compound  symmetry  system  theory  remark  result  experiment
Zn2Ni4Hf3  No. 12  -  HSE06  -  ΔHf -0.36 eV per atom  -
Al7Ni2Nb2Ta  No. 8  -  r2SCAN  -  shortest bond length from Al to its first coordination sphere 2.591 Å; maximum distance from Al to its first-shell neighbors 3.017 Å  -
CoRuSi  No. 129  -1.5% biaxial strain in the (001) plane  SevenNet-l3i5 (machine-learned potential)  -  cell volume per atom 12.3 Å3/atom  -
In7N2P5  No. 119  -  r2SCAN  doubtful: the gap is so narrow that the bands may be crossed or inverted  calculated smallest valence-to-conduction band gap at the same k-point 0.112 eV  -
Fe3GeTe2  P63/mmc  -  LDA  -  DOS within ~0.4 eV of EF 0.670 states/eV per atom; electron spin polarization in an energy window around EF -9.46 %; highest spin moment of any atom 2.661 μB  ordered moment = 1.625 μB (for Fe, saturation moment per Fe at 0 K)
TiIr2Ni  I-4m2  -  GAM  -  DOS within ~0.2 eV of EF 1.204 states/eV per atom; average Fermi velocity 2.137 10⁵ m/s  -
Ta2ZrC3  No. 139  +2.4% uniaxial strain along [100], other dimensions held  optB88-vdW  -  calculated VBM–CBM gap 0.00 eV  -
CdAuCaGe2  No. 119  -  PBEsol  -  ΔHf -0.39 eV per atom  -
AlGa2InP2N2  No. 3  -  r2SCAN  -  DOS within ~0.2 eV of EF 0.048 states/eV per atom  -
ReSTe  No. 216  -  r2SCAN  -  B0 80 GPa  -
SrPtF6  Fm-3m  +4.5% biaxial strain in the (001) plane  PBEsol  doubtful  conduction-band effective mass 1.74 m₀  -
Y3InN2  P63/mmc  -  PET-MAD-S 1.6 (machine-learned potential)  -  lowest zone-center optical phonon frequency (negative if imaginary) 41.66 1/cm  -
VCr2CdO6  No. 146  +3% uniaxial strain along [11-20], other dimensions held  MACE-MPA-0 (machine-learned potential)  -  elastic strain energy 8.669 meV atom⁻¹; tension-positive uniaxial stress 8.142 GPa  -
Zn2AuBaSi  No. 107  -  r2SCAN  -  B0 70 GPa  -
SnV7  No. 139  -  PBEsol  -  ΔHf -0.04 eV per atom  -
Cu3Ni5  No. 65  -  r2SCAN  -  magnetization M 0.35 μB/atom  -
PtYP  No. 187  -  HSE06  -  calculated VBM–CBM gap 0.00 eV  -
PdCoSi2  No. 26  on the lattice of PtPdSi2  LDA  -  DOS within ~0.2 eV of EF 0.353 states/eV per atom  -
AlCr2ScO6  No. 146  -  HSEsol  -  elastic modulus C44 140.7 GPa; highest spin moment of any atom 2.599 μB; Poisson's ratio νH in the Hill approximation 0.282; vL (polycrystal) 9.314 km s⁻¹; polycrystalline shear wave velocity 5.129 km s⁻¹; ΘD (elastic) 800.6 K  -
Al5InAs3P3  No. 156  -2.25% uniaxial strain along [11-20]  r2SCAN  -  calculated VBM–CBM gap 0.69 eV  -
CuNi2Al4Co  No. 99  -  PBEsol  -  DOS within ~0.2 eV of EF 0.358 states/eV per atom; electron spin polarization in an energy window around EF 10.35 %; G_VRH 77.79 GPa; isotropic Young's modulus in the Voigt–Reuss–Hill (VRH) scheme 201.6 GPa; elastic modulus C11 215.8 GPa; elastic modulus C12 141.0 GPa  -
GaAlSe2  I4/mcm  +0.5% biaxial strain in the (001) plane  HSE06  -  calculated VBM–CBM gap 0.62 eV  -
SnGaFe2Mn4  No. 47  -  r2SCAN-L  doubtful: it includes the strain energy of another functional's geometry  ΔHf 0.02 eV per atom  -
ilmenite-type ZnGeO3  No. 148  +2.25% shear strain between [0001] and [1-100]  HSE06  -  calculated smallest valence-to-conduction band gap at the same k-point 4.596 eV; elastic strain energy 0.521 meV atom⁻¹; shear stress 0.687 GPa  -